First-principles data

When CuO (C2/c) is measured, the volume is 9.85 Å³/atom (diffraction). Calculations on CuO (copper oxide) (space group P4_2/mmc, #131) with DFT (r2SCAN) yield a volume per atom of 10.8 Å³/atom. With DFT (PBE), we obtain for Rb5Sr2As3 (rubidium strontium arsenide) (space group I4/mmm, #139) (at the lattice parameters of K5Sr2As3) (remark: doubtful: the gap is so narrow that the bands may be inverted) a hole conductivity effective mass (directional harmonic mean) of 0.458 mₑ. Calculations on an ultrathin sheet of WVSe4 (tungsten vanadium selenide) (at the lattice parameters of WMoSe4) with vdW-DF-C09 yield a theoretical E_gap of 0.00 eV. Calculations on a sheet of VTe2 (on the lattice of CrTe2) with WC (remark: doubtful) yield a density of states within about 0.2 eV of the Fermi energy of 0.614 states/eV per atom and a spin polarisation near the Fermi level of 10.44 %.